Q: What does DFT-PBE give for Ru2Pb3 [P-4c2]?
A: The calculated minimum vertical band gap is 0.192 eV.

Q: What does hybrid DFT (HSE06) give for HfTiS4 [Cmmm] (+4.5% biaxial strain in the (001) plane)?
A: The calculated minimum vertical band gap is 0.758 eV.

Task: estimate the GW (G0W0 from PBE) result for HfGeO4 [Cmmm] (on the lattice of HfSnO4).
Answer: calculated minimum vertical band gap 1.728 eV

Q: What does HSE06@PBE give for Sn3Ge3N8 [R3] (-1.6% biaxial strain in the (0001) plane)?
A: The calculated minimum vertical band gap is 2.048 eV.

Q: What does DFT-PBEsol give for wurtzite SiGe [P63mc]?
A: The calculated minimum vertical band gap is 0.403 eV.

Task: estimate the DFT (LDA) result for a freestanding sheet of MoS2.
Answer: calculated minimum vertical band gap 1.858 eV

In the lab, GaP (P63mc) shows a band gap of 2.19 eV (nanostructure, film, 10 K, photoluminescence excitation).
Task: estimate the GW (G0W0 from PBE) result for wurtzite GaP (+1.5% uniaxial strain along [1-100], other dimensions held).
Answer: calculated minimum vertical band gap 1.980 eV

Task: estimate the DFT-PBEsol result for Y2Al3N5 [I4/mmm].
Answer: calculated minimum vertical band gap 0.220 eV

Experimentally, InSe (P63/mmc) has a band gap of 1.34 eV (as the energy of the lowest free exciton, at 17 K, by optical absorption, on a single crystal).
Q: What does LDA (VWN) give for β-InSe?
A: The calculated minimum vertical band gap is 0.151 eV.

Q: What does hybrid DFT (HSE06) give for a freestanding sheet of GeSc2Te4?
A: The calculated minimum vertical band gap is 1.662 eV.

Task: estimate the DFT-PBEsol result for Sc4HfZrO10 [Amm2] (-0.5% biaxial strain in the (001) plane).
Answer: calculated minimum vertical band gap 4.581 eV

Task: estimate the DFT-PBE result for TiSi3O8 [C2/m] (+0.75% biaxial strain in the (010) plane).
Answer: calculated minimum vertical band gap 1.813 eV

Measurements on ZnS (P63mc) find a band gap of 3.91 eV (2H, 2 K, gap at Gamma).
Task: estimate the PBE0@PBE result for wurtzite ZnS.
Answer: calculated minimum vertical band gap 3.956 eV

Task: estimate the hybrid DFT (HSE06) result for ScGaO3 [R3c].
Answer: calculated minimum vertical band gap 5.744 eV

Task: estimate the DFT (r2SCAN) result for Na3SbSeS3 [R3m] (-0.75% biaxial strain in the (0001) plane).
Answer: calculated minimum vertical band gap 2.147 eV

Task: estimate the GW (G0W0 from PBE) result for 2H-LiNbS2 [P63/mmc].
Answer: calculated minimum vertical band gap 1.965 eV

Q: What does PBE0@PBE give for In3AlN4 [Pm] (+0.75% biaxial strain in the (100) plane)?
A: The calculated minimum vertical band gap is 1.967 eV.

Task: estimate the PBE0@PBE result for Sn2GeSiO8 [Cmmm].
Answer: calculated minimum vertical band gap 4.007 eV

Experimentally, In0.5Ga0.5N (alloy, wurtzite, P63mc) has a band gap of 1.75 eV (film, 295 K, optical absorption).
Q: What does GW (G0W0 from PBE) give for InGaN2 [P-4m2] (+1.8% shear strain between [110] and [001])?
A: The calculated minimum vertical band gap is 0.885 eV.

Q: What does GW (G0W0 from PBE) give for Cd2SSe [P3m1] (+2.25% biaxial strain in the (0001) plane)?
A: The calculated minimum vertical band gap is 1.531 eV.

Task: estimate the PBE0@PBE result for a freestanding sheet of InGaSeTe (-1.2% biaxial strain in its plane).
Answer: calculated minimum vertical band gap 1.750 eV

Q: What does WC give for Rb2SnF6 [P-3m1]?
A: The calculated minimum vertical band gap is 5.537 eV.

Task: estimate the hybrid DFT (HSE06) result for Sr4As2O [I4/mmm].
Answer: calculated minimum vertical band gap 1.906 eV

When Sc2O3 (Ia-3) is measured, the band gap is 5.7 eV.
Task: estimate the DFT-PBE result for Sc2O3 [P-3m1].
Answer: calculated minimum vertical band gap 3.923 eV